{"compound": "NO3Br", "space_group": "#19", "system": "electron carriers", "method": "HSE06 with spin–orbit coupling", "peak relaxation-time-normalized power factor at 300 K [×10¹⁰ W/(m K² s)]": 33, "peak relaxation-time-normalized power factor at 600 K [×10¹⁰ W/(m K² s)]": 92, "peak relaxation-time-normalized power factor at 900 K [×10¹⁰ W/(m K² s)]": 130}
{"compound": "Cs2CdV2O6Cl2", "space_group": "Cm", "method": "r2SCAN meta-GGA", "phonon free energy at 50 K [meV per atom]": 53, "phonon free energy at 100 K [meV per atom]": 48, "phonon free energy at 200 K [meV per atom]": 28, "phonon free energy at 298 K [meV per atom]": -1, "phonon free energy at 600 K [meV per atom]": -127, "phonon free energy at 1000 K [meV per atom]": -350}
{"compound": "InS (indium sulfide)", "space_group": "#194", "method": "r2SCAN+rVV10", "ω_max [cm⁻¹]": 324, "highest longitudinal-optic mode frequency at the Brillouin zone centre [cm⁻¹]": 316, "mean phonon frequency [cm⁻¹]": 183, "Debye temperature ΘD based on the mean phonon frequency ⟨ω⟩ [K]": 351, "largest gap in the vibrational density of states (VDOS) [cm⁻¹]": 90, "zero-point energy correction [meV per atom]": 34.0}
{"compound": "Li3AlSiO5", "space_group": "Pna21", "method": "r2SCAN meta-GGA", "mean onsite force constant of the lithium atoms [N/m]": 77, "mean onsite force constant of the aluminum atoms [N/m]": 465, "mean onsite force constant of the silicon atoms [N/m]": 750, "mean onsite force constant of the oxygen atoms [N/m]": 303}
{"compound": "RbZnBe3F9 (rubidium zinc beryllium fluoride)", "space_group": "#188", "method": "r2SCAN meta-GGA", "1D u_rms(Rb) at 0 K [Å]": 0.056, "1D u_rms(Zn) at 0 K [Å]": 0.044, "1D u_rms(Be) at 0 K [Å]": 0.062, "1D u_rms(F) at 0 K [Å]": 0.069}
{"compound": "SnVS3 (tin vanadium sulfide)", "space_group": "#62", "method": "r2SCAN+rVV10", "Sn-projected mean phonon frequency [cm⁻¹]": 88, "V-projected mean phonon frequency [cm⁻¹]": 181, "S-projected mean phonon frequency [cm⁻¹]": 236}
{"compound": "Y2O6S", "space_group": "#15", "method": "r2SCAN meta-GGA", "αe": 3.58, "e⁻ polaron binding energy [meV]": 225, "electron polaron mass [mₑ]": 2.7, "Fröhlich electron-phonon coupling parameter for holes": 6.51, "effective LO phonon energy ħω_LO [meV]": 60}
{"compound": "CuMgF6 (copper magnesium fluoride)", "space_group": "#148", "method": "r2SCAN and HSE06", "optical dielectric constant": 3.44, "ionic dielectric constant": 2.56, "optical refractive index": 1.85, "n_max − n_min": 0.074, "sub-bandgap reflectance": 0.090, "αe [Å³ per formula unit]": 9.66}
{"compound": "Cs2PtCl4 (cesium platinum chloride)", "space_group": "#123", "system": "holes", "method": "HSE06 with spin–orbit coupling", "remark": "The holes are so heavy that they may hop rather than move in bands, which the calculation assumes", "thermoelectric power at 300 K and a carrier density of 1e+18 cm⁻³ [μV/K]": 656, "thermoelectric power at 300 K and a carrier density of 1e+19 cm⁻³ [μV/K]": 458, "thermoelectric power at 300 K and a carrier density of 1e+20 cm⁻³ [μV/K]": 264, "thermoelectric power at 300 K and a carrier density of 1e+21 cm⁻³ [μV/K]": 98}
{"compound": "Li2(BH4)(NH2)", "space_group": "R-3", "method": "r2SCAN meta-GGA", "square root of the c-axis mean-square displacement (MSD) of H at 298 K [Å]": 0.249, "root-mean-square displacement of hydrogen perpendicular to the c axis at 298 K [Å]": 0.236}
{"compound": "spinel Al2ZnSe4", "system": "holes", "method": "r2SCAN with spin–orbit coupling", "thermoelectric power at 300 K and a carrier density of 1e+18 cm⁻³ [μV/K]": 668, "thermoelectric power at 300 K and a carrier density of 1e+19 cm⁻³ [μV/K]": 470, "thermoelectric power at 300 K and a carrier density of 1e+20 cm⁻³ [μV/K]": 275, "thermoelectric power at 300 K and a carrier density of 1e+21 cm⁻³ [μV/K]": 91}
{"compound": "NbOCl3", "space_group": "P-421m", "method": "r2SCAN+rVV10", "mean onsite force constant of the niobium atoms [N/m]": 422, "mean onsite force constant of the oxygen atoms [N/m]": 241, "mean onsite force constant of the chlorine atoms [N/m]": 101}
{"compound": "Sr2ZnWO6 (strontium zinc tungsten oxide)", "space_group": "#225", "system": "holes", "method": "HSE06 with spin–orbit coupling", "peak relaxation-time-normalized power factor at 300 K [×10¹⁰ W/(m K² s)]": 53, "peak relaxation-time-normalized power factor at 600 K [×10¹⁰ W/(m K² s)]": 110, "peak relaxation-time-normalized power factor at 900 K [×10¹⁰ W/(m K² s)]": 130}
{"compound": "CuPdAsO", "space_group": "#129", "system": "calculated at 300 K", "method": "r2SCAN meta-GGA", "frequency at which the normalised accumulated lattice thermal conductivity reaches 50% [cm⁻¹]": 59, "frequency at which the normalised accumulated lattice thermal conductivity reaches 90% [cm⁻¹]": 218}
{"compound": "CuMnHfSe4", "space_group": "Imma", "method": "r2SCAN meta-GGA", "mean onsite force constant of the copper atoms [N/m]": 70, "mean onsite force constant of the manganese atoms [N/m]": 90, "mean onsite force constant of the hafnium atoms [N/m]": 126, "mean onsite force constant of the selenium atoms [N/m]": 112}
{"compound": "Ca2BaSbP", "space_group": "#99", "system": "calculated at 300 K", "method": "r2SCAN+rVV10", "median phonon mean free path for heat conduction [nm]": 19, "median group velocity of heat-carrying phonons [km/s]": 1.9, "thermal-conductivity-weighted median phonon lifetime [ps]": 9.9}
{"compound": "Sr4TiRuO8 (strontium titanium ruthenium oxide)", "space_group": "#65", "method": "PBEsol+U", "frequency of the highest polar LO mode [cm⁻¹]": 747}
{"compound": "CrVMoO7 (chromium vanadium molybdenum oxide)", "space_group": "#2", "method": "r2SCAN+U and HSE06", "frequency of the highest polar LO mode [cm⁻¹]": 1041}
{"compound": "Ta6Sr3Si4O26", "space_group": "#189", "system": "holes", "method": "r2SCAN with spin–orbit coupling", "remark": "The holes are so heavy that they may hop rather than move in bands, which the calculation assumes", "thermoelectric power at 900 K and a carrier density of 1e+18 cm⁻³ [μV/K]": 838, "thermoelectric power at 900 K and a carrier density of 1e+19 cm⁻³ [μV/K]": 639, "thermoelectric power at 900 K and a carrier density of 1e+20 cm⁻³ [μV/K]": 441, "thermoelectric power at 900 K and a carrier density of 1e+21 cm⁻³ [μV/K]": 242}
{"compound": "alpha-quartz-type GaAsO4", "method": "r2SCAN meta-GGA", "remark": "signs depend on the cell's orientation", "piezoelectric stress coefficient e11 [C/m2]": 0.24, "piezoelectric stress coefficient e14 [C/m2]": 0.16}
{"compound": "columbite Nb2CoO6", "measured": "density 5.56 g/cm³", "method": "r2SCAN+U", "energy above the hull (EAH) [meV per atom]": 0.0, "ρ [g/cm^3]": 5.52}
{"compound": "Rb4Mg3H10", "space_group": "Cmce", "method": "r2SCAN meta-GGA", "αe": 2.27, "e⁻ polaron binding energy [meV]": 189, "electron polaron mass [mₑ]": 0.88, "Fröhlich electron-phonon coupling parameter for holes": 4.40, "hole polaron binding energy [meV]": 381, "effective LO phonon energy ħω_LO [meV]": 80}
{"compound": "BaCo2P2O8", "space_group": "#147", "measured": "volume 15.01 Å³/atom (diffraction)", "method": "r2SCAN+U", "cell volume per atom [Å³/atom]": 15.4}
{"compound": "Ag2NiPdO4 (silver nickel palladium oxide)", "space_group": "#10", "method": "r2SCAN+U", "formation energy per atom [eV per atom]": -0.70}